## WMoGe2Si2 [Amm2, #38]
PET-OMAD-S (machine-learned potential) results
average volume per atom: 14 Å³/atom

## MgZrNi2Bi2 [I-42d, #122]
r2SCAN+rVV10 results
average volume per atom: 20 Å³/atom

## HfNbNiSi2 [C2/m, #12]
r2SCAN+rVV10 results
average volume per atom: 15 Å³/atom

## Ca2MgIn6 [P-3m1, #164]
r²SCAN results
average volume per atom: 26 Å³/atom

## FrMnBr3 [P63/mmc]
r²SCAN results
remark: not the ground state
average volume per atom: 34 Å³/atom

## KNa2VSe4 [I-42m, #121]
PET-OMAD-S (machine-learned potential) results
average volume per atom: 29 Å³/atom

## VCdI4 [C2/m, #12]
rVV10 results
average volume per atom: 35 Å³/atom

## Zr2CoNi3Ge3 [Amm2]
HSE results
average volume per atom: 14 Å³/atom

## CuAu3Li16 [I4/m, #87]
r2SCAN+SOC results
average volume per atom: 16 Å³/atom

## Mg5CdHg2Se8 [Cm]
r²SCAN results
average volume per atom: 27 Å³/atom

## CrFeCo2 [C2/m, #12]
GGA-PBEsol results
average volume per atom: 10 Å³/atom

## Cs2LaBiSe4 [P2/m]
r²SCAN results
average volume per atom: 35 Å³/atom

## KBaMo6Te6 [P-6]
optB88-vdW results
average volume per atom: 27 Å³/atom

## PtS2 [C2/m, #12]
HSE06+D3 results
average volume per atom: 19 Å³/atom
experiment: PtS2 (P-3m1): volume = 18.26 Å³/atom (diffraction)

## GaAlAsSb [Pmc21, #26]
HSE results
average volume per atom: 26 Å³/atom

## TaV2Co5 [Cmmm]
GGA-PBEsol results
average volume per atom: 12 Å³/atom

## Pt3TeS5 [Cm, #8]
rev-vdW-DF2 results
average volume per atom: 20 Å³/atom

## TaNb2VS10 [Pm, #6]
HSE06+D3 results
average volume per atom: 28 Å³/atom

## CdInSbS [R3m, #160]
GGA-PBEsol results
average volume per atom: 30 Å³/atom

## Sr3Cr2O8 [C2, #5]
r²SCAN results
average volume per atom: 14 Å³/atom
experiment: Sr3Cr2O8 (R-3m): volume = 13.89 Å³/atom (diffraction)

## Co3OsGa [Cm, #8]
MACE-MPA-0 (machine-learned potential) results
average volume per atom: 12 Å³/atom

## Rh2NiAl3 [P4/mmm, #123]
r²SCAN results
average volume per atom: 13 Å³/atom

## W2MoCrN4 [P-62m, #189]
PET-OMat-S (machine-learned potential) results
average volume per atom: 10 Å³/atom

## VSnO4 [I41md, #109]
MACE-MPA-0 (machine-learned potential) results
average volume per atom: 11 Å³/atom